| compound | space group | method | average volume per atom [Å^3/atom] | lab value |
|---|---|---|---|---|
| Pt2CoCr | P4/mmm, #123 | MACE-MPA-0 (machine-learned potential) | 14 | volume = 13.66 Å³/atom (diffraction) |